Simulation summary

SnGe3Si10 (R3m) (biaxially strained by +2% in the (0001) plane) was studied in OFR2, where its density of states N(E) averaged over approximately EF ± 0.4 eV equals 0.069 states/eV per atom.
Within GFN1-xTB (tight binding), Si (Ia-3) (-1.5% uniaxial strain along [110]) is found to have a ΔE vs. the undeformed cell of 1.538 meV/atom and a stress along the uniaxial loading direction (positive for tension) of -1.584 GPa.
Within PET-OMAD-S (machine-learned potential), Pb2Si6C7Ge (R3m) is found to have an E_form of 0.48 eV per atom.
Within HSE06, SnGe2SSe2 (Imm2) is found to have a theoretical E_gap of 0.18 eV.
Within MS-B86bl, PbBi2S4 (Cmcm) is found to have a median optical transition energy of 3.094 eV.
Within r2SCAN, double perovskite strontium nickel tungstate (I4/m) (-2% uniaxial strain parallel to [001]) is found to have a lattice parameter a of 5.592 Å, a lattice parameter c of 7.801 Å, a ρ of 6.995 g/cm³, a mean NN distance of 2.065 Å, a minimum first-shell distance around O of 1.907 Å and a distance from oxygen to the furthest atom in its first coordination sphere of 2.056 Å. Experimentally, Sr2NiWO6 (tetragonal double perovskite, I4/m) has a density of 6.97 g/cm³ (powder, nanostructure, 292 K, X-ray density, nanocrystalline, 49 nm crystallites, XRD Rietveld refinement). Experimentally, unstrained Sr2NiWO6 (I4/m) has a = 5.56, c = 7.919 Å (powder, X-ray diffraction).
Ba4SrPbN2Bi2 (Cmmm) was studied in r2SCAN, where its bulk modulus B0 equals 43 GPa.
Within PBEsol, SrCrO2 (P4/mmm) (biaxially strained by -1% in the (100) plane) is found to have an atomic volume of 12.8 A^3/atom.
Ta2MnCuPt12 (I4/mmm) (biaxially strained by +1% in the (001) plane) was studied in PBEsol, where its lattice parameter a equals 5.600 Å, its lattice parameter c equals 15.30 Å, its ρ equals 19.52 g/cm³, its mean NN distance equals 2.739 Å, its minimum first-shell distance around Cu equals 2.754 Å and its distance from copper to the furthest atom in its first coordination sphere equals 2.800 Å.
Within PBEsol, SrZrO3 (Pnma) (+2.4% uniaxial strain along [100]) is found to have a ΔE vs. the undeformed cell of 5.060 meV/atom and a stress along the uniaxial loading direction (positive for tension) of 4.964 GPa.
Within RPA@r2SCAN, RhCoHgAl (F-43m) (remark: doubtful: it includes the strain energy of another functional's geometry) is found to have an E_form of -0.13 eV per atom.
AgCuAl (Imma) was studied in PET-OMAD-S (machine-learned potential), where its E_form equals -0.12 eV per atom.
Within HSE06, MgIr2Al2 (Pmmn) (remark: doubtful: it includes the strain energy of another functional's geometry) is found to have an E_form of -0.73 eV per atom.
Within r2SCAN, NbCo2NiSi5 (P3m1) (+1.5% [1-100] uniaxial strain, lateral dimensions fixed) is found to have a density of states N(E) averaged over approximately EF ± 0.2 eV of 0.215 states/eV per atom, a ΔE vs. the undeformed cell of 2.720 meV/atom and a stress along the uniaxial loading direction (positive for tension) of 4.518 GPa.
Within rVV10, MnCo3 (P-6m2) (on the lattice of WCo3) is found to have a magnetization M of 2.03 Bohr magnetons per atom. Measurements on unstrained Co0.75Mn0.25 (alloy, Fm-3m) find a saturation moment per atom of 0.5 μB (magnetisation).
Within PET-OMat-S (machine-learned potential), K5CuP2 (R-3m) is found to have a c44 of 12.71 GPa, a νH of 0.238, a longitudinal wave speed cL in a polycrystal of 4.007 km s⁻¹, a S-wave velocity of the polycrystalline material of 2.350 km s⁻¹ and a Debye temperature derived from elastic moduli of 250.1 K.